DFT results

compound & space group & theory & result & lab value \\
\hline
Hf$_4$AuZnC$_2$ & P-6m2 & PET-OMAD-S (machine-learned potential) & elastic tensor component C$_{44}$ 54.97 GPa; Poisson's ratio ν$_H$ in the Hill approximation 0.295; polycrystalline longitudinal elastic wave velocity v$_l$ 4.170 km s⁻¹; polycrystalline transverse sound velocity 2.248 km s⁻¹; elastic Debye temperature θ$_D$ 296.9 K & - \\
Pd$_3$AuP$_8$ & R-3 & PET-OMAD-S (machine-learned potential) & elastic tensor component C$_{44}$ 88.08 GPa; Poisson's ratio ν$_H$ in the Hill approximation 0.289 & - \\
Cs$_5$AuAs$_2$ & R-3m & PET-OMat-S (machine-learned potential) & elastic tensor component C$_{44}$ 3.83 GPa; Poisson's ratio ν$_H$ in the Hill approximation 0.332; polycrystalline longitudinal elastic wave velocity v$_l$ 2.050 km s⁻¹; polycrystalline transverse sound velocity 1.029 km s⁻¹; elastic Debye temperature θ$_D$ 98.95 K & - \\
ordered NbW$_{0.2}$Mo$_{0.8}$ & P4/mmm & PET-OMAD-S (machine-learned potential) & elastic tensor component C$_{44}$ 44.81 GPa; Poisson's ratio ν$_H$ in the Hill approximation 0.370; polycrystalline longitudinal elastic wave velocity v$_l$ 5.187 km s⁻¹; polycrystalline transverse sound velocity 2.357 km s⁻¹; elastic Debye temperature θ$_D$ 311.7 K & - \\
MgTl$_2$ZnF$_6$ & P4/mmm & PET-MAD-S 1.6 (machine-learned potential) & elastic tensor component C$_{44}$ 39.15 GPa; Poisson's ratio ν$_H$ in the Hill approximation 0.297 & - \\
LiCuAl2Se4 & I-42m & PET-MAD-S 1.6 (machine-learned potential) & elastic tensor component C$_{44}$ 30.81 GPa; Poisson's ratio ν$_H$ in the Hill approximation 0.299; polycrystalline longitudinal elastic wave velocity v$_l$ 4.555 km s⁻¹; polycrystalline transverse sound velocity 2.439 km s⁻¹; elastic Debye temperature θ$_D$ 288.7 K & - \\
Y3Au2Ga & P4/mmm & PET-OMat-S (machine-learned potential) & elastic tensor component C$_{44}$ 36.72 GPa; Poisson's ratio ν$_H$ in the Hill approximation 0.320; polycrystalline longitudinal elastic wave velocity v$_l$ 3.631 km s⁻¹; polycrystalline transverse sound velocity 1.867 km s⁻¹; elastic Debye temperature θ$_D$ 218.2 K & - \\
Zr$_4$Ag$_3$ & I4/mmm & EAM (force field) & elastic tensor component C$_{44}$ 64.14 GPa; Poisson's ratio ν$_H$ in the Hill approximation 0.395; polycrystalline longitudinal elastic wave velocity v$_l$ 4.314 km s⁻¹; polycrystalline transverse sound velocity 1.795 km s⁻¹; elastic Debye temperature θ$_D$ 219.8 K & - \\
Sr$_7$CaRu$_4$Ga$_4$ & R3m & PET-OMAD-S (machine-learned potential) & elastic tensor component C$_{44}$ 17.83 GPa; maximum zone-centre vibrational frequency of the computational cell 255.0 1/cm; mixing enthalpy with respect to R3m Sr$_2$RuGa and R3m Ca$_2$RuGa -7.443 meV/atom; Poisson's ratio ν$_H$ in the Hill approximation 0.303; polycrystalline longitudinal elastic wave velocity v$_l$ 3.854 km s⁻¹; polycrystalline transverse sound velocity 2.048 km s⁻¹ & - \\
In$_2$Ga$_2$STe$_3$ & R3m & SevenNet-l3i5 (machine-learned potential) & elastic tensor component C$_{44}$ 23.42 GPa; Poisson's ratio ν$_H$ in the Hill approximation 0.306; polycrystalline longitudinal elastic wave velocity v$_l$ 3.331 km s⁻¹; polycrystalline transverse sound velocity 1.760 km s⁻¹; elastic Debye temperature θ$_D$ 195.8 K & - \\
Mn$_4$AlC$_2$As & P-6m2 & MACE-MPA-0 (machine-learned potential) & elastic tensor component C$_{44}$ 47.87 GPa; Poisson's ratio ν$_H$ in the Hill approximation 0.216; polycrystalline longitudinal elastic wave velocity v$_l$ 5.062 km s⁻¹; polycrystalline transverse sound velocity 3.046 km s⁻¹; elastic Debye temperature θ$_D$ 453.0 K & - \\
HfIrCoAl & I-4m2 & PBEsol & elastic tensor component C$_{44}$ 105.1 GPa; maximum local spin moment 0.932 Bohr magnetons; Poisson's ratio ν$_H$ in the Hill approximation 0.325; polycrystalline longitudinal elastic wave velocity v$_l$ 4.915 km s⁻¹; polycrystalline transverse sound velocity 2.505 km s⁻¹; elastic Debye temperature θ$_D$ 342.5 K & - \\
MgZnCdHgTe$_4$ & I-4 & r2SCAN & elastic tensor component C$_{44}$ 22.03 GPa; maximum zone-centre vibrational frequency of the computational cell 254.1 1/cm; Poisson's ratio ν$_H$ in the Hill approximation 0.329; polycrystalline longitudinal elastic wave velocity v$_l$ 3.318 km s⁻¹; polycrystalline transverse sound velocity 1.676 km s⁻¹; elastic Debye temperature θ$_D$ 174.4 K & - \\
Ra$_2$TeF$_2$ & I4/mmm & PET-MAD-S 1.6 (machine-learned potential) & elastic tensor component C$_{44}$ 10.02 GPa; Poisson's ratio ν$_H$ in the Hill approximation 0.303; polycrystalline longitudinal elastic wave velocity v$_l$ 2.482 km s⁻¹; polycrystalline transverse sound velocity 1.320 km s⁻¹; elastic Debye temperature θ$_D$ 139.7 K & - \\
scheelite-type yttrium orthovanadate & I4$_1$/a & PBEsol & elastic tensor component C$_{44}$ 58.42 GPa; Poisson's ratio ν$_H$ in the Hill approximation 0.326; polycrystalline longitudinal elastic wave velocity v$_l$ 6.957 km s⁻¹; polycrystalline transverse sound velocity 3.537 km s⁻¹; elastic Debye temperature θ$_D$ 520.9 K & YVO4 (I41/amd): Poisson's ratio 0.33 (single crystal, Nd-doped) \\
MgRuNiAl & F-43m & PBEsol & elastic tensor component C$_{44}$ 104.1 GPa; Poisson's ratio ν$_H$ in the Hill approximation 0.264; polycrystalline longitudinal elastic wave velocity v$_l$ 6.390 km s⁻¹; polycrystalline transverse sound velocity 3.621 km s⁻¹; elastic Debye temperature θ$_D$ 508.4 K & - \\
Hg5Se2Te3 & I-4m2 & PBEsol & elastic tensor component C$_{44}$ 19.06 GPa; Poisson's ratio ν$_H$ in the Hill approximation 0.366; polycrystalline longitudinal elastic wave velocity v$_l$ 2.830 km s⁻¹; polycrystalline transverse sound velocity 1.300 km s⁻¹; elastic Debye temperature θ$_D$ 136.9 K & - \\
Ba3Ru2ZnO9 & P-3m1 & SevenNet-0 (machine-learned potential) & elastic tensor component C$_{44}$ 38.80 GPa; Poisson's ratio ν$_H$ in the Hill approximation 0.332; polycrystalline longitudinal elastic wave velocity v$_l$ 5.238 km s⁻¹; polycrystalline transverse sound velocity 2.630 km s⁻¹; elastic Debye temperature θ$_D$ 366.9 K & Ba3Ru2ZnO9 (P63/mmc): Debye temperature 390 K (polycrystal, calorimetric, heat capacity) \\
In$_2$SiS & P-4m2 & PBEsol & elastic tensor component C$_{44}$ 31.73 GPa; Poisson's ratio ν$_H$ in the Hill approximation 0.304; polycrystalline longitudinal elastic wave velocity v$_l$ 4.346 km s⁻¹; polycrystalline transverse sound velocity 2.307 km s⁻¹; elastic Debye temperature θ$_D$ 256.6 K & - \\
Ca$_2$MgCu$_4$ & I4/mcm & PET-OMAD-S (machine-learned potential) & elastic tensor component C$_{44}$ 21.10 GPa; Poisson's ratio ν$_H$ in the Hill approximation 0.413; polycrystalline longitudinal elastic wave velocity v$_l$ 3.843 km s⁻¹; polycrystalline transverse sound velocity 1.478 km s⁻¹; elastic Debye temperature θ$_D$ 183.9 K & - \\
Mg$_2$HgZnS$_4$ & I-42m & SOGGA & elastic tensor component C$_{44}$ 27.92 GPa; Poisson's ratio ν$_H$ in the Hill approximation 0.361; polycrystalline longitudinal elastic wave velocity v$_l$ 4.673 km s⁻¹; polycrystalline transverse sound velocity 2.182 km s⁻¹; elastic Debye temperature θ$_D$ 260.7 K & - \\
Nb$_2$CrFe$_3$ & P6$_3$/mmc & MACE-MPA-0 (machine-learned potential) & elastic tensor component C$_{44}$ 48.17 GPa; Poisson's ratio ν$_H$ in the Hill approximation 0.349; polycrystalline longitudinal elastic wave velocity v$_l$ 5.347 km s⁻¹; polycrystalline transverse sound velocity 2.575 km s⁻¹; elastic Debye temperature θ$_D$ 363.1 K & - \\
TiNb$_2$Mn$_3$ & P4/mmm & PET-OMat-S (machine-learned potential) & elastic tensor component C$_{44}$ 56.62 GPa; Poisson's ratio ν$_H$ in the Hill approximation 0.319; polycrystalline longitudinal elastic wave velocity v$_l$ 6.153 km s⁻¹; polycrystalline transverse sound velocity 3.174 km s⁻¹; elastic Debye temperature θ$_D$ 438.3 K & - \\
TiCu$_2$Al$_4$ & R3m & EAM (force field) & elastic tensor component C$_{44}$ 24.55 GPa; Poisson's ratio ν$_H$ in the Hill approximation 0.342; polycrystalline longitudinal elastic wave velocity v$_l$ 5.227 km s⁻¹; polycrystalline transverse sound velocity 2.559 km s⁻¹; elastic Debye temperature θ$_D$ 342.0 K & - \\